{"compound": "tetragonal AgInSe2", "system": "In_i (q = 0), 32-atom cell, from the pure elements", "method": "LDA", "remark": "doubtful: it includes the strain energy of another functional's geometry", "E_form [eV]": 1.2}
{"compound": "tetragonal YAgIn", "space_group": "I4mm", "system": "(110) surface, 4.9 Å film", "method": "PBE", "WF [eV]": 3.6}
{"compound": "rhombohedral ordered In0.8Ga0.2P0.6Sb0.4", "space_group": "R3m", "system": "(11-20) surface, 8.5 Å film", "method": "PBEsol", "γ_surf [J m⁻²]": 0.4}
{"compound": "rhombohedral MoSeTe", "space_group": "R3m", "system": "freestanding sheet, 3 layers", "method": "r2SCAN", "remark": "doubtful", "VBM depth below vacuum [eV]": 3.5}
{"compound": "monoclinic ordered Hf0.5Zr0.5O2", "space_group": "Pc", "method": "PBE", "calculated minimum vertical band gap [eV]": 4.146}
{"compound": "ReSSe", "space_group": "P-3m1", "system": "sheet, 4 layers", "method": "PBEsol", "electronic DOS in a window of about ±0.2 eV centered on the Fermi energy [states/eV per atom]": 0.590}
{"compound": "trigonal ordered In0.75Ga0.25Se0.75S0.25", "space_group": "P3m1", "method": "PBE0@PBE", "calculated width of the largest electronic gap close to E_F [eV]": 1.869, "calculated energy gap between occupied and unoccupied states [eV]": 1.869}
{"compound": "Te-I", "method": "PBE+D3(BJ)", "bulk modulus B_0 [GPa]": 35, "lab value": "bulk modulus = 22 GPa (trigonal)"}
{"compound": "rhombohedral ordered Mg0.5Hg0.5S", "space_group": "R3m", "method": "SCAN", "calculated band gap [eV]": 1.0}
{"compound": "Zn4S3Se", "space_group": "Pmm2", "method": "PBEsol", "conduction-band effective mass [m₀]": 0.15}
{"compound": "orthorhombic HgSO4", "space_group": "Pmn2_1", "system": "(100) surface, 9.8 Å film", "method": "PBEsol", "VBM depth below vacuum [eV]": 7.6}
{"compound": "SnPtS2Se2", "space_group": "P3m1", "system": "neutral O interstitial, 24-atom cell", "method": "r2SCAN+D3(BJ)", "calculated width of the largest electronic gap close to E_F [eV]": 0.625, "calculated energy gap between occupied and unoccupied states [eV]": 0.625}
{"compound": "monoclinic Fe2Ni", "space_group": "C2/m", "system": "(100) surface, 6.1 Å film", "method": "PBE", "WF [eV]": 4.6}
{"compound": "monoclinic Ca2Ti2MnO8", "space_group": "C2/m", "method": "B3LYP", "net magnetization [μB/atom]": 0.2}
{"compound": "BiCl4", "space_group": "Cmmm", "method": "LDA", "remark": "doubtful: it relaxed to a cell whose proportions differ from the given one's by over 8%", "electronic DOS in a window of about ±0.4 eV centered on the Fermi energy [states/eV per atom]": 0.277}
{"compound": "orthorhombic SnSi2Ge3", "space_group": "Imm2", "method": "PBE", "bulk modulus B_0 [GPa]": 64}
{"compound": "trigonal PtSSe", "space_group": "P-3m1", "system": "freestanding sheet, 4 layers", "method": "PBE+D3(BJ)", "CBM depth below vacuum [eV]": 4.5}
{"compound": "1T-HfS2", "system": "freestanding sheet, 2 layers", "method": "HSE06@PBE", "CBM depth below vacuum [eV]": 4.8}
{"compound": "orthorhombic BiSbSn2O7", "space_group": "Imma", "method": "revPBE+D3(BJ)", "remark": "doubtful: it includes the strain energy of another functional's geometry", "energy relative to the composition-weighted average of Bi2Sn2O7 and Sb2Sn2O7 in their Fd-3m forms [meV atom⁻¹]": -1.611}
{"compound": "monoclinic ordered CdAs0.5P1.5", "space_group": "C2", "system": "As_Cd (q = 0), 24-atom cell, from the pure elements", "method": "r2SCAN", "remark": "doubtful: it includes the strain energy of another functional's geometry", "E_form [eV]": 2.2}
{"compound": "alpha-AlH3", "method": "PET-OMAD-S+D3(BJ) (machine-learned potential)", "V/N [Å3/atom]": 8, "lab value": "AlH3 (Pnnm): volume = 9.52 Å³/atom (293 K, diffraction)"}
{"compound": "rutile VO2", "method": "PBE", "electronic DOS in a window of about ±0.2 eV centered on the Fermi energy [states/eV per atom]": 0.513, "DOS spin polarization near E_F [%]": 96.55, "largest single-site spin moment (m_max) [μ_B]": 0.839}
{"compound": "orthorhombic AgAuO", "space_group": "Cmme", "system": "Ni_Au, 1 in 8", "method": "PBEsol", "a [angstrom]": 6.263, "cell parameter along the b axis [angstrom]": 7.564, "cell length c [angstrom]": 4.258, "mean distance between the dopant and its 2 nearest neighbours [angstrom]": 1.775, "volume change per atom [%]": -1.792}
{"compound": "Bi2OS2", "system": "Sn_Bi (4-fold site) in a sheet, 1 in 8", "method": "PBEsol", "remark": "doubtful", "total spin moment m_s of the cell [μ_B]": 0.124, "largest single-site spin moment (m_max) [μ_B]": 0.039}